Simulation summary

Compound & Space group & Functional & Volume per atom [Å^3/atom] & expt. \\
\hline
hafnium pentatelluride & Cmcm, orthorhombic & r2SCAN & 35.4 & volume = 32.95 Å³/atom (diffraction) \\
CdMn2O4 & I41/amd & r2SCAN+U & 12.0 & - \\
Mn$_{3}$Pt$_{7}$ & C2/m, monoclinic & r2SCAN & 14.9 & - \\
ZrNi$_{4}$Zn & F-43m, cubic & r2SCAN+rVV10 & 12.5 & - \\
Sc$_{3}$Co$_{2}$In$_{4}$ & P-6, hexagonal & r2SCAN+rVV10 & 18.9 & - \\
Nb$_{2}$Te$_{2}$Se & P2$_{1}$/m, monoclinic & r2SCAN & 23.6 & - \\
La$_{3}$Co$_{4}$Si$_{4}$ & I-43m, cubic & r2SCAN & 17.8 & - \\
beta-Mn-type Mo$_{3}$Co$_{2}$N & - & r2SCAN & 12.2 & volume = 12.34 Å³/atom (diffraction) \\
Hg$_{3}$SeS$_{2}$ & C2, monoclinic & vdW-DF-cx & 24.1 & - \\
BeSnP$_{2}$ & I-42d, tetragonal & r2SCAN+rVV10 & 19.7 & - \\
Cs$_{2}$Hf(BO$_{3}$)$_{2}$ & R-3m, rhombohedral & r2SCAN & 15.9 & - \\
BaLaBi & I4/mmm, tetragonal & r2SCAN+rVV10 & 39.5 & - \\
chalcopyrite zinc silicon phosphide & I-42d, tetragonal & r2SCANh & 18.9 & - \\
ordered Sr$_{0.5}$Ca$_{0.5}$Zn & Pmc2$_{1}$, orthorhombic & r2SCAN+rVV10 & 28.5 & - \\
Zr$_{2}$Ni & I4/mcm, tetragonal & PBEsol & 17.7 & volume = 18.32 Å³/atom (diffraction) \\
KZr$_{2}$Te$_{4}$ & R-3m, rhombohedral & optB86b-vdW & 30.3 & - \\